Simulation summary

Zn$_2$Pb$_2$GeO$_8$ (No. 12)
functional: MACE-MPA-0+D3(BJ) (machine-learned potential)
bulk modulus: 64 GPa

Hf$_2$W$_7$ intermetallic (No. 164)
functional: PET-OMAD-S (machine-learned potential)
volume: 16.5 Å³ per atom

OsRhPtNi intermetallic (No. 47)
functional: SevenNet-0 (machine-learned potential)
formation energy: 0.08 eV per atom

C$_6$H$_8$FNS$_2$ (No. 76)
functional: SevenNet-0+D3(BJ) (machine-learned potential)
shear modulus (Hill average): 2.74 GPa
Young's modulus (Hill average): 7.61 GPa
elastic constant C11: 13.61 GPa
elastic constant C12: 12.15 GPa
elastic constant C13: 10.57 GPa
elastic constant C33: 11.51 GPa

ScPt$_2$Al intermetallic (No. 225)
functional: HSE
formation energy: -1.28 eV per atom

CsRbNbCl$_4$Br$_2$ (No. 119), -3% uniaxial strain parallel to [001]
functional: r²SCAN-L
density of states within about 0.2 eV of the Fermi level: 1.276 states/eV per atom

LaMnAl$_6$ intermetallic (No. 123), spin polarisation off
functional: HSE
remark: doubtful: it includes the strain energy of another functional's geometry
energy relative to the ferromagnetic start: 1805 meV per Mn atom

Rh2CoSn (I4/mmm)
functional: GGA-PBEsol
magnetic moment: 0.55 μB per atom
measured: saturation moment per atom 0.61 μB

strontium gold tin selenide (SrAu$_2$SnSe$_4$) (No. 23), at p = 8 GPa
functional: HSE
calculated smallest direct gap: 0.659 eV

copper gallium aluminum oxide (Cu$_2$GaAlO$_4$) (No. 164), biaxial ε$_∥$ = +0.8%, (0001) plane
functional: revTPSS
energy relative to the unstrained cell: 0.863 meV/atom
mean in-plane stress, positive in tension: 2.438 GPa

platinum germanide (Pt$_3$Ge) (No. 140), at p = 9 GPa
functional: MACE-MPA-0 (machine-learned potential)
volume: 15.0 Å³ per atom

manganese cobalt silicide (MnCoSi) (No. 189)
functional: GGA-PBEsol
volume: 11.5 Å³ per atom
measured: MnCoSi (Pnma): volume 12.34 Å³/atom (diffraction)

gallium aluminum arsenide (GaAlAs$_2$) (No. 12)
functional: PET-OMAD-S+D3(BJ) (machine-learned potential)
elastic Debye temperature: 303.6 K

CaPbZn2O2S2 (P3m1), with the lattice vectors of SrPbZn2O2S2
functional: rev-vdW-DF2
bulk modulus: 54 GPa

zinc titanium hydride (ZnTiH$_6$) (No. 225)
functional: GGA-PBEsol
remark: without LO-TO splitting
highest zone-center phonon: 1820 cm⁻¹

In$_3$GaAl$_4$SbAs$_7$ (No. 6), biaxial ε$_∥$ = +3.6%, (100) plane
functional: HSE
calculated band gap: 0.62 eV